First-principles data

Within PBEsol, Zn6Se5O (space group P31m, trigonal) (remark: doubtful) is found to have an εs of 11.2.
Within PBEsol, AlNbO4 (aluminum orthoniobate) (space group P2/c, monoclinic) is found to have an εs of 22.6. Measurements on AlNbO4 (C2/m) find a static permittivity of 12 (ceramic, microwave frequency).
Cd2SnSe4 (space group I-42m) was studied in PBEsol (remark: doubtful), where its εs equals 11.0.
Within PBEsol, TeS (space group P1, triclinic) ((001) in-plane biaxial strain of -1%) (remark: doubtful) is found to have an εs of 36.4.
MgCa3O4 (space group Cmmm, orthorhombic) (under uniaxial strain of +1.6% in the [001] direction, other dimensions fixed) was studied in PBEsol, where its εs equals 20.8. Measurements on MgCa3O4 (alloy, Fm-3m) find a static permittivity of 10 (film, 15 nm, capacitance-voltage).
AlGaN2 (space group Cm, monoclinic) (uniaxial strain ε = +1.5% along [100]) was studied in r²SCAN, where its εs equals 9.1.
Within PBEsol, Sc2S3 (discandium trisulfide) (space group P21/m, monoclinic) is found to have an εs of 17.8.
Within PBEsol, BeCdSi2As4 (space group I-4) (remark: doubtful) is found to have an εs of 14.1.
Within PBEsol, ZrLiNO (space group Pmmn, orthorhombic) is found to have an εs of 36.2.
CuKO (space group Cmcm, orthorhombic) was studied in r2SCAN+D3(BJ)-ATM, where its εs equals 9.2.
MgH4O2Br2 (space group C2/m) (on the lattice of MgH4O2I2) was studied in r²SCAN, where its εs equals 7.8.
Within PBEsol, GaPdZrLi (space group I-4m2, tetragonal) (remark: doubtful) is found to have an εs of 27.2.
CdGa2O4 (cadmium gallium oxide) (space group P-42m, tetragonal) ((001) in-plane biaxial strain of +1.2%) was studied in r²SCAN, where its εs equals 7.5.
Within r²SCAN, ZrNa2Cs2S3Se (space group P1, triclinic) is found to have an εs of 6.2.
SrO2 (space group Pa-3) was studied in r2SCAN+D3(BJ), where its εs equals 12.4.
K2Lu4TaNbO12 (space group Cm) was studied in r²SCAN, where its εs equals 16.3.